DFT-HSE06 gives a (112̄0)-oriented surface of ordered AlP₀.₅Sb₀.₅ (No. 160) (t_film = 4.1 Å) a computed energy band gap of 2.45 eV.
DFT-HSE06 predicts that a (100)-oriented surface of PSZr (No. 129) (t_film = 3.6 Å) has a computed energy band gap of 0.00 eV.
DFT-HSE06 predicts that Co₂FeHf₆N₆ (No. 69) has a computed energy band gap of 0.00 eV.
r²SCAN+rVV10 gives a (110)-oriented surface of AlCr₅ (No. 123) (t_film = 8.1 Å) (remark: doubtful) a computed energy band gap of 0.00 eV.
GW (G0W0@r²SCAN) predicts that a (010)-oriented surface of Cd₂MgO₃ (No. 9) (t_film = 10.4 Å) has a computed energy band gap of 2.74 eV.
DFT-HSE06 predicts that As₃CrMoP (No. 8) has a computed energy band gap of 0.00 eV.
DFT-HSE06 gives NSSc₂ (No. 194) a computed energy band gap of 0.00 eV.
DFT-r2SCAN predicts that the (11-20) surface of Sc4C2SSe (P-6m2) (5.2 Å film) has a computed energy band gap of 0.66 eV.
r²SCAN+D3(BJ)-ATM gives La2SeS (P4/mmm) a computed energy band gap of 0.00 eV.
HSEsol gives ordered LaP₀.₂Sb₀.₈ (No. 139) a computed energy band gap of 0.00 eV.
HSEsol gives a two-dimensional structure of GaSbTe₃ (No. 11) (thickness of 2 layers) (remark: doubtful: the cell may not be fully relaxed) a computed energy band gap of 0.59 eV.
DFT-HSE06 gives a sheet of ZrMoTe4 (Cm) (2 layers) a computed energy band gap of 0.00 eV.
DFT-HSE06 predicts that a (101)-oriented surface of AlPb₂Zr₅ (No. 140) (t_film = 4.9 Å) has a computed energy band gap of 0.00 eV.
DFT-HSE06 gives Ga₅InMg₆ (No. 12) a computed energy band gap of 0.00 eV.
mBEEF gives CoPd₃ (No. 12) a computed energy band gap of 0.00 eV.
DFT-HSE06 predicts that a (110)-oriented surface of O₅RuW (No. 51) (t_film = 4.0 Å) has a computed energy band gap of 0.00 eV.
mBJ predicts that NaLiCO3 (P63/mmc) has a computed energy band gap of 7.18 eV.
DFT-PBEsol predicts that CNb₂P (No. 194) has a computed energy band gap of 0.00 eV.
r²SCANh gives La₂O₆ScY (No. 146) a computed energy band gap of 5.43 eV.
DFT-HSE06 predicts that Ag₂SeSiSrTe₃ (No. 1) has a computed energy band gap of 0.70 eV.
HISS predicts that the (11-20) surface of SrHOBr (P63mc) (4.1 Å film) has a computed energy band gap of 6.10 eV.
DFT-HSE06 predicts that Cs₄Ge₃PbSb₄ (No. 8) has a computed energy band gap of 0.46 eV.
DFT (LDA) predicts that a two-dimensional structure of BrCdF₂Tl (No. 99) (thickness of 3 layers) has a computed energy band gap of 0.00 eV.
Experimentally, bulk CuNbO3 (C2/m) has a band gap of 2.0 eV. HISS predicts that the (010) surface of CuNbO3 (P-1) (4.5 Å film) has a computed energy band gap of 2.92 eV.